Simulation summary

Al4BNSb4 (R3m) | mBEEF | mean atomic volume 22.9 Å3/atom
HfSi2W (P21/m) | GGA-PBEsol | mean atomic volume 15.3 Å3/atom
CoGe2Hf (P4/nmm), +4.5% (110) biaxial strain | r2SCAN+rVV10 | mean atomic volume 16.5 Å3/atom
AuMgZn2 (I-4m2) | r²SCAN | mean atomic volume 15.9 Å3/atom
AgAuPtY (I-4m2), -0.5% axial strain in the [001] direction | GGA-PBEsol | mean atomic volume 18.1 Å3/atom
LaSc2AlN4 (Pmmm) | GGA-PBEsol | mean atomic volume 12.3 Å3/atom
Al2CaTe4 (P4/nbm), +0.5% (001) biaxial strain | SevenNet-l3i5 (machine-learned potential) | mean atomic volume 32.5 Å3/atom
ScMnNi4 (F-43m) | MACE-MPA-0 (machine-learned potential) | mean atomic volume 13.0 Å3/atom
CaO6SrTi2 (R3) | r²SCAN | mean atomic volume 12.6 Å3/atom
GaNTi2 MAX phase | r2SCAN+D3(BJ)-ATM | mean atomic volume 12.8 Å3/atom
Be5Ti (P6/mmm) | GGA-PBEsol | mean atomic volume 9.3 Å3/atom
Ag2In2SeS3 (C2), +1% biaxial strain in the (001) plane | HSE12 | mean atomic volume 25.7 Å3/atom
rhombohedral Sb (R-3m), -0.5% biaxial strain in the (11-20) plane | PBEsol+SOC | mean atomic volume 29.7 Å3/atom; vs expt.: unstrained Sb (R-3m): volume = 29.99 Å³/atom (78 K, diffraction)
AlAs2In2P (Cm) | LDA | mean atomic volume 24.8 Å3/atom
CdMgSn2Sr (F222) | GGA-PBEsol | mean atomic volume 27.4 Å3/atom
ClS2TlZr (P21/m) | HSE | mean atomic volume 27.4 Å3/atom
Ta3Nb2 (R-3m) | GGA-PBEsol | mean atomic volume 17.6 Å3/atom
RuSn2 (I4/mcm), +1.6% (100) biaxial strain | r²SCAN | mean atomic volume 20.0 Å3/atom; vs expt.: unstrained RuSn2 (I4/mcm): volume = 19.37 Å³/atom (diffraction)
BaLa2Se3 (P-3m1) | HSE | mean atomic volume 30.4 Å3/atom
HfZr2VN2 (Amm2) | MACE-MPA-0 (machine-learned potential) | mean atomic volume 14.6 Å3/atom
CH5NO2 (Pc), P = 4 GPa | PET-MAD-S 1.6+D3(BJ) (machine-learned potential) | mean atomic volume 7.1 Å3/atom
hexagonal cesium magnesium trichloride (P63/mmc) | PET-OMAD-S+D3(BJ) (machine-learned potential) | mean atomic volume 25.7 Å3/atom
NbP4Ta2W (P-6m2) | SevenNet-l3i5 (machine-learned potential) | mean atomic volume 15.6 Å3/atom
CdPb3Te4 (P4/mmm) | r²SCAN | mean atomic volume 33.3 Å3/atom
CaO6PbS (P312) | HSE | mean atomic volume 12.3 Å3/atom
TiAg3 (I4/mmm) | SevenNet-l3i5 (machine-learned potential) (remark: doubtful: it relaxed to a cell whose proportions differ from the given one's by over 8%) | mean atomic volume 17.5 Å3/atom
BaRu2Sb2 (I4/mmm) | PET-OMat-S (machine-learned potential) | mean atomic volume 25.2 Å3/atom
LiClF4 (I-4) | GGA-PBEsol | mean atomic volume 15.3 Å3/atom
Ba4O8SiSn (Pm) | r2SCAN+rVV10 | mean atomic volume 18.1 Å3/atom
SnH4 (tin tetrahydride) (C2/c), P = 2 GPa | optPBE-vdW | mean atomic volume 12.9 Å3/atom
B2InP2Sb (P3m1) | GGA-PBEsol | mean atomic volume 17.9 Å3/atom
CsCl-type ruthenium monosilicide | PET-MAD-S 1.6 (machine-learned potential) | mean atomic volume 12.4 Å3/atom